First-principles data

r2SCAN+rVV10 predicts that GeSb2Te4 (Pbam, No. 55) has an electrons per atom (filled shells, Ge 4s) of 1.9, a band centre from the valence band top (filled shells, Ge 4s) of -7.03 eV, an electrons per atom (filled shells, Ge 4p) of 2.2, an electrons per atom (filled shells, Sb 5s) of 1.9, a band centre from the valence band top (filled shells, Sb 5s) of -9.40 eV and an electrons per atom (filled shells, Sb 5p) of 2.8.
DFT-r2SCAN gives Sc2CHF (P3m1, No. 156) a distance to the next valence band of 0.05 eV.
DFT-r2SCAN predicts that the 151Eu nuclear gamma resonance (NGR) spectrum of EuGeO6Sb (P312, No. 149) has an isomer shift against EuF3 (Eu) of 1.4 mm/s.
r2SCAN+rVV10 shifted to the HSE06 gap predicts that Br2CdFK (P21/m, No. 11) has a refractive index at long wavelengths of 1.75, an electronic permittivity of 3.05, a refractive index at 589 nm of 1.78, a birefringence at long wavelengths of 0.063, a birefringence at 589 nm of 0.071 and a Abbe number of 30.
r2SCAN+U gives Fe2Lu2O7 (Fd-3m, No. 227) a field gradient Vzz (Lu) of -27.9 ×10²¹ V/m², a field gradient's asymmetry (Lu) of 0.00, a quadrupole coupling size (Lu) of 2353 MHz, a highest NQR line (Lu) of 504 MHz, a field gradient Vzz (Fe) of 3.12 ×10²¹ V/m² and a field gradient's asymmetry (Fe) of 0.00.
r2SCAN+U predicts that Cu3NbO8Ta (P1, No. 1) has a volume of 11.5 Å³ per atom.
DFT-r2SCAN predicts that V2NiGe (P4/mmm) has an absorption of a small sphere in water (400 to 700 nm) of 13 μm²/μm³ and an absorption of a small sphere in water (700 to 1350 nm) of 4.4 μm²/μm³.
r2SCAN+rVV10 predicts that C2H8AgN2O4Re (P-1) has a volume of 10.1 Å³ per atom. Experimentally, it has a volume of 10.48 Å³/atom (100 K, diffraction).